First-principles data

We ran r2SCAN+rVV10 on zinc blende magnesium monosulfide and found that its cell volume per atom is 22.5 Å³/atom. As measured, MgS (Fm-3m) has a volume of 17.61 Å³/atom (diffraction).

We ran r2SCAN on Ag2BeSiO4 in I-4 and found that its ΔEf is -1.94 eV per atom.

We ran PBE on Cd2CrSbO6 in P21/c and found that its largest local moment is 2.39 Bohr magnetons, its μ0M is 0.30 T and its energy of the lowest non-ferromagnetic order relative to the ferromagnetic state is 5 meV per magnetic atom.

When Eu2AlTaO6 in R-3 is calculated with PBE, the largest local moment is 6.66 Bohr magnetons, the μ0M is 1.36 T and the energy of the lowest non-ferromagnetic order relative to the ferromagnetic state is 1 meV per magnetic atom.